How well do first-principles methods describe C3H13Cl2N3OPt (P-1)?

Volume
- calculated, r²SCAN+rVV10: 9.65 Å³/atom
- expt.: 10.12 Å³/atom (200 K, diffraction)